{"compound": "Th3ScSn3Bi", "space_group": "R3m", "method": "r2SCAN", "ρ_calc [g/cm^3]": 8.56, "energy relative to the most stable decomposition products [meV per atom]": 64, "cohesive energy per atom [eV atom⁻¹]": 4.90, "electronic DOS g(EF) [per eV per atom]": 0.25}
{"compound": "Hg3ZrSe2Cl6", "space_group": "P21/c", "method": "HSE06+D3", "total magnetic moment per atom [μB per atom]": 0.0}
{"compound": "AuGa5", "space_group": "I4/mcm", "method": "PBEsol", "total magnetic moment per atom [μB per atom]": 0.0}
{"compound": "Sr3AsP", "space_group": "R-3", "method": "optB88-vdW", "total magnetic moment per atom [μB per atom]": 0.0}
{"compound": "Sr2PdPtP2", "space_group": "Imm2", "method": "r2SCAN", "volume [A^3/atom]": 22}
{"compound": "La4Th", "space_group": "R-3m", "method": "linear response in PBEsol", "λe-ph": 1.20}
{"compound": "C15 CaNi2", "space_group": "Fd-3m", "method": "r²SCAN, for the best-conducting or the mean polarisation", "lowest plasmon energy for the most conductive or the average polarisation [eV]": 9.26}
{"compound": "Ni4Ga3Si", "space_group": "R3", "method": "r²SCAN, for the best-conducting or the mean polarisation", "lowest plasmon energy for the most conductive or the average polarisation [eV]": 18.25}
{"compound": "Hf2SeS5", "space_group": "Pm", "method": "HSE06+D3", "total magnetic moment per atom [μB per atom]": 0.0}
{"compound": "TlInTe", "space_group": "P3m1", "method": "r²SCAN+rVV10", "total magnetic moment per atom [μB per atom]": 0.0}
{"compound": "Na3NbS4", "space_group": "I-43m", "method": "HSE06", "calculated smallest direct gap [eV]": 2.66}
{"compound": "Hg2AlPSe2", "space_group": "Cmc21", "method": "r2SCAN", "electron band mass [m_0]": 0.12}
{"compound": "HfGeS", "space_group": "P4/nmm", "method": "phonons alone in r²SCAN, at 300 K", "r2SCAN electron mean free path at room temperature [nm]": 19.0}
{"compound": "TeI (tellurium(I) iodide)", "space_group": "C2/m", "method": "r²SCAN+D4", "calculated smallest direct gap [eV]": 1.52, "experimental value": "TeI (α, P-1): band gap = 1.32 eV (single crystal, 300 K, direct, optical absorption)"}
{"compound": "BiPO4 (bismuth orthophosphate)", "space_group": "I41/a", "method": "G0W0@r²SCAN (with r²SCAN's spin-orbit coupling added)", "minimum vertical band gap from one-shot GW with spin-orbit coupling [eV]": 4.86, "calculated Eg,dir − Eg (G0W0+SOC) [eV]": 0.02}
{"compound": "Rh2ZrGa", "space_group": "I4/mmm", "method": "anisotropic Eliashberg theory in PBEsol", "Tc (aniso. Eliashberg) [K]": 0.0}
{"compound": "Ti2O3 (dititanium trioxide)", "space_group": "C2/m", "method": "r²SCAN+rVV10", "volume [A^3/atom]": 10, "experimental value": "Ti2O3 (R-3c): volume = 10.44 Å³/atom (diffraction)"}
{"compound": "RbK4BH4", "space_group": "I-4m2", "method": "PBEsol", "volume [A^3/atom]": 37}
{"compound": "Sn(SCN)2 (tin dithiocyanate)", "space_group": "P-1", "method": "r²SCAN+rVV10", "remark": "without LO-TO splitting", "highest Γ-point phonon frequency [cm-1]": 2146}
{"compound": "Rb2PdH4", "space_group": "I4/mmm", "method": "HSE06", "calculated band gap Eg [eV]": 3.8}
{"compound": "Na2CaTa2O7", "space_group": "I4/mmm", "method": "r2SCAN", "volume [A^3/atom]": 13}
{"compound": "B2S3 (boron trisulfide)", "space_group": "R-3c", "method": "r2SCAN", "ρ_calc [g/cm^3]": 2.06, "energy relative to the most stable decomposition products [meV per atom]": 91, "cohesive energy per atom [eV atom⁻¹]": 4.65, "experimental value": "B2S3 (monoclinic, P21/c): density = 1.95 g/cm³ (directly measured density); B2S3 (phase not stated): cohesive energy = 4.4 eV per atom (heats of formation)"}
{"compound": "LaSbSiO6", "space_group": "P312", "method": "r2SCAN", "volume [A^3/atom]": 13}
{"compound": "BaSbF5", "space_group": "Pbcm", "method": "r2SCAN", "volume [A^3/atom]": 18, "experimental value": "volume = 17.44 Å³/atom (diffraction)"}